DFT results

Task: estimate the DFT (r2SCAN) result for a (0001)-oriented surface of 211 MAX phase vanadium aluminum carbide.
Answer: surface energy σ 2.5 J m-2

Q: What does DFT (r2SCAN) give for β-ditantalum hydride (space group #21)?
A: The formation enthalpy is -0.2 eV atom⁻¹.
In experiments on Ta2H (phase not stated), the formation enthalpy is -32.6 kJ/mol (single crystal, 298 K).

Q: What does hybrid DFT (HSE06) give for La7YTi8Sb8O48 (space group P312)?
A: The formation enthalpy is -2.7 eV atom⁻¹.

Task: estimate the DFT (r2SCAN) result for CuHgSe2 (space group #122).
Answer: ρ_calc 7.22 g cm⁻³, decomposition energy ΔEd (compound minus competing phases) 34 meV/atom, cohesive energy Ec 2.55 eV atom⁻¹ and D(EF) 0.69 per eV per atom

Q: What does DFT (r2SCAN) give for Sr7Mn4GeSb4O24 (space group #1)?
A: The B0 is 135 GPa.

Task: estimate the DFT (r2SCAN) result for the (110) surface of Rb3AuSn4 (space group Pmmn).
Answer: valence band maximum below the vacuum level 2.3 eV

Task: estimate the DFT (r2SCAN) result for In8Tc(PF6)7F6 (space group P1).
Answer: atomic volume 15 Å³ per atom

Task: estimate the DFT (r2SCAN) result for Tl3Cu3Ta2S8 (space group #5).
Answer: formation enthalpy -0.8 eV atom⁻¹

Task: estimate the DFT (r2SCAN) result for a (110)-oriented surface of CuBe2GaTe4 (space group #82) (remark: may be polar).
Answer: surface energy σ 0.5 J m-2

Q: What does DFT (r2SCAN) give for a (20-1)-oriented surface of CoTi4S8 (space group #12)?
A: The electron work function is 4.8 eV.

Q: What does r2SCAN+rVV10 give for Zr3O2 (space group #167)?
A: The shear modulus is 112 GPa and the elastic modulus is 281 GPa.

Task: estimate the DFT (r2SCAN) result for CeRuPN (space group #129).
Answer: net spin moment 0.0 μB per atom

Task: estimate the DFT (r2SCAN) result for Th2Tl (space group #140).
Answer: shear modulus 28 GPa and elastic modulus 74 GPa

Q: What does r2SCAN+rVV10 give for Zn4B6O12Se (space group #217)?
A: The ρ_calc is 4.42 g cm⁻³, the decomposition energy ΔEd (compound minus competing phases) is -24 meV/atom and the cohesive energy Ec is 5.82 eV atom⁻¹.

Task: estimate the DD-RSH-CAM with spin-orbit coupling result for CaCd2P2 (space group #164).
Answer: computed band-gap energy 1.6 eV
In experiments on it, the band gap is 1.58 eV (powder, photoluminescence).

Q: What does hybrid DFT (HSE06) give for MgIn2Se4 (space group R-3m)?
A: The computed band-gap energy is 1.2 eV.

Q: What does DFT (r2SCAN) give for a neutral Se vacancy in InGeSe (space group R-3m)?
A: The change in net spin moment caused by a single vacancy is 0.00 μB.

Task: estimate the DFT (r2SCAN) result for a (0001)-oriented surface of LiGdTe2 (space group #166) (remark: may be polar).
Answer: surface energy σ 0.7 J m-2

Task: estimate the HSEsol result for Bi3GeS6 (space group #148).
Answer: net spin moment 0.0 μB per atom

Task: estimate the DFT (r2SCAN) result for RaAg2S2 (space group #141) (remark: with most of the surface rearranged).
Answer: proportion of the equilibrium crystal habit covered by {001} faces 2 %

Task: estimate the DFT (r2SCAN) result for a (110)-oriented surface of NdMg2Ag (space group #225).
Answer: electron work function 3.4 eV

Task: estimate the DFT (r2SCAN) result for Hf3Ni5 (space group #63).
Answer: ρ_calc 11.98 g cm⁻³, decomposition energy ΔEd (compound minus competing phases) 40 meV/atom, cohesive energy Ec 5.75 eV atom⁻¹ and D(EF) 0.63 per eV per atom

Q: What does r2SCAN+rVV10 give for KRu2Sb2 (space group I4/mmm)?
A: The shear modulus is 28 GPa and the elastic modulus is 71 GPa.

Task: estimate the r2SCAN+rVV10 result for Pd2PtBi (space group #51).
Answer: ρ_calc 14.90 g cm⁻³, decomposition energy ΔEd (compound minus competing phases) 32 meV/atom, cohesive energy Ec 4.57 eV atom⁻¹ and D(EF) 0.40 per eV per atom

Task: estimate the DFT (r2SCAN) result for a neutral O monovacancy in normal spinel magnesium orthotitanate.
Answer: change in net spin moment caused by a single vacancy 0.00 μB

Q: What does hybrid DFT (HSE06) give for BiGa(BO3)2 (space group #5)?
A: The formation enthalpy is -2.1 eV atom⁻¹.

Task: estimate the DFT (r2SCAN) result for the (10-10) surface of GaTi3N2 (space group P63/mmc).
Answer: electron work function 3.6 eV

Task: estimate the a hydrogen-like model (on r2SCAN+rVV10's band mass) result for Cd on Ag's site in Ag2CdSnSe3S (space group Cm) (remark: a hydrogen-like estimate).
Answer: donor ionisation energy EC − ED calculated with DD-RSH-CAM 0.01 eV and DD-RSH-CAM depth of the defect's deepest level from the nearer band edge 0.01 eV

Task: estimate the r2SCAN+rVV10 result for Sr2Al2O5 (space group #46).
Answer: formation enthalpy -3.3 eV atom⁻¹

Q: What does r2SCAN+U+rVV10 give for Cu5Cr2O10 (space group #2)?
A: The net spin moment is 0.0 μB per atom.

Q: What does DFT (r2SCAN) give for Na2AlRhO4 (space group #12)?
A: The ρ_calc is 4.96 g cm⁻³, the decomposition energy ΔEd (compound minus competing phases) is 15 meV/atom and the cohesive energy Ec is 4.89 eV atom⁻¹.

Task: estimate the DFT (r2SCAN) result for interstitial P in L12 Cu3Ag (space group Pm-3m).
Answer: binding energy of an extra phosphorus atom to the host lattice -0.36 eV, excess volume of the cell with one added P atom over the pristine cell 19.0 Å^3 and change in total magnetic moment of the cell on adding one P atom 0.00 μB